Simulation summary

We ran optB86b-vdW on CuAl5 (space group P-3m1) (-4.5% uniaxial strain along [0001]) and found that its theoretical band gap is 0.0 eV. When hcp K is calculated with PET-OMAD-S (machine-learned potential), the energy relative to the bcc structure is -0.08 meV/atom. When AgCuMn2P2 (space group Pmm2) is calculated with DFT-PBEsol, the volume is 13 Å³ per atom. When alpha-Ti (space group P6_3/mmc) (biaxial ε∥ = +2.4%, (0001) plane) is calculated with DFT-PBEsol, the lowest optical phonon at the zone centre (negative if imaginary) is 134.9 cm⁻¹. We ran DFT-PBE on TiSiO4 (space group Cmmm) and found that its lowest optical phonon at the zone centre (negative if imaginary) is 25.86 cm⁻¹. We ran vdW-DF2 on Zr8O13 (space group R-3) and found that its formation energy is -3.5 eV per atom. We ran MACE-MPA-0+D3(BJ) (machine-learned potential) on InGa2AlS6 (space group Cm) and found that its lowest optical phonon at the zone centre (negative if imaginary) is 61.75 cm⁻¹. We ran rev-vdW-DF2 on AlB2P3 (space group Cmcm) and found that its volume is 18 Å³ per atom. As measured, SnO (Cmc21) has a volume of 19.88 Å³/atom (diffraction). We ran MACE-MPA-0+D3(BJ) (machine-learned potential) on SnO (space group Cmc2_1) (remark: doubtful: it relaxed to a cell whose proportions differ from the given one's by over 8%) and found that its volume is 18 Å³ per atom. We ran PET-OMAD-S (machine-learned potential) on ordered Cd0.5Zn0.5O (space group R3m) and found that its lowest optical phonon at the zone centre (negative if imaginary) is 60.21 cm⁻¹. We ran DFT-PBE on Hf3V2CN4 (space group R3m) and found that its theoretical band gap is 0.0 eV. Experiment gives Fe3Al (Fm-3m) a band gap of 0 eV (metallic, no gap). We ran r2SCAN+rVV10 on L12 Fe3Al (space group Pm-3m) (FM ordering) and found that its theoretical band gap is 0.0 eV.